- FeSi-type RuSi (P213): PBE computed smallest direct gap 0.327 eV [experiment: band gap 0.26 eV (electrical transport)]
- ordered Ge0.25Si0.75 (P3m1): r2SCAN computed smallest direct gap 1.066 eV
- Mg3ZnO4 (P3m1): GW (G₀W₀@PBEsol) computed smallest direct gap 4.148 eV
- β-Si3N4 (P63/m), at 8 GPa: HSE06@PBE computed smallest direct gap 6.150 eV [experiment: Si3N4 (Fd-3m) at ambient pressure: band gap 5.05 eV]